We ran r2SCAN on Al2InBN4 (#156) and found that its volume is 11 Å³/atom.
When TiHfO4 (#18) (-2% biaxial strain in the (001) plane) is calculated with PBE, the volume is 11 Å³/atom.
When Ga3O4 (#227) is calculated with PBE, the volume is 11 Å³/atom.
We ran PET-MAD-S 1.6 (machine-learned potential) on SrSi6N8 (#44) and found that its volume is 12 Å³/atom. Experiment gives it a volume of 11.64 Å³/atom (diffraction).